Computed values

| Formula | Space group | Case | Method | Computed band gap [eV] | experimental value |
|---|---|---|---|---|---|
| OsRuRh8 | P2/m, #10 | - | TM | 0.00 | - |
| La3Pt2In3(10-10) slab | P-62m, #189 | 6.7 Å film | HSE06 | 0.00 | - |
| Zr2TiVN4 | R3m, #160 | - | HSE06 | 0.00 | - |
| Rh3Ga | Pm-3m | (111) surface, 13.1 Å film | HSE06 | 0.00 | - |
| MoVSeTe3 | C2/m, #12 | - | HSE06 | 0.00 | - |
| Na2LiNb3Rh3In3 | Imm2 | - | HSE06 | 1.09 | - |
| YTaN2O | Pmc21 | (010) surface, 12.2 Å film | HISS+SOC | 3.69 | bulk YTaN2O (alloy, Pnma): band gap 2.1 eV (diffuse reflectance) |
| Pd8AgZn2 | - | (010)-cut slab, about 10 Å thick (on the ordered crystal's own axes), with Au for the outermost Pd | HSE06 | 0.00 | - |
| CdGaSbSe | R3m | (11-20) surface, 19.4 Å film | HSE06 | 1.34 | - |
| CsBi2F7(100) slab | Cmmm, #65 | 10.9 Å film | HISS | 5.39 | - |
| Ti2NbNi3Cu3Al3 | Imm2, #44 | - | HSE06 | 0.00 | - |
| Zr4AsS5 | C2/m | - | r2SCAN | 0.00 | - |